Calculated properties

crystal	symmetry	case	theory	V/N [Å3/atom]	experimental value
Al2Ba3Si2	#71	-	PET-MAD-S 1.6 (machine-learned potential)	31.4	volume 29.86 Å³/atom (diffraction)
AgK2SbBr6	#225	at 1 GPa	PBEsol	32.3	-
CdMg4Se5	I-4m2	-	PBE	27.5	-
In7As3Sb4	#8	-	PET-OMAD-S (machine-learned potential)	31.7	-
GeSi3C3Sn	P3m1	+0.5% uniaxial strain along [1-100]	PBEsol	14.0	-
GePbCSn	#115	-1.6% biaxial strain in the (001) plane	PBE	23.9	-
Ni7Si4	#187	-	rSCAN	11.2	-
Ga2CuLiS4	#40	-	PBEsol	18.8	-
HfSn3O8	Cmmm	-	CHGNet 0.3.0 (machine-learned potential)	11.2	-
A15 Cr3Ge	-	-2% uniaxial strain along [110]	PBE	11.9	-
Al2IrCo	#123	-	PBEsol	12.4	-
rutile VO2	-	-	PBE	10.0	volume 9.77 Å³/atom (diffraction)
PbAl2S4	Cccm	-	PET-OMat-S (machine-learned potential)	23.8	-
Ru4Ir3	P3m1	at 12 GPa	PBEsol	13.2	-
RuPdSi	#189	+2% biaxial strain in the (0001) plane	PBEsol	13.8	-
GaLiAsCl	#24	-2% biaxial strain in the (010) plane	PBEsol	21.6	-
MoTaV2C4	#12	-	PBEsol	9.7	-
CuCsO	#63	-	MACE-MPA-0 (machine-learned potential)	26.4	volume 25.60 Å³/atom (diffraction)
PdRuGe2	#31	-1.5% biaxial strain in the (100) plane	RPBE	15.7	-
MgBaF2Cl2	#8	-	PET-MAD-S 1.6 (machine-learned potential)	21.2	-
V4FeCuO12	#2	+0.5% uniaxial strain along [100]	LDA	12.0	-
AlSb	-	-	PBEsol	30.2	volume 28.86 Å³/atom (diffraction)
LuSi2NbO8	#119	+3% biaxial strain in the (001) plane	PBE	11.6	-
TaSiC2	Pm	-	PBE	12.4	-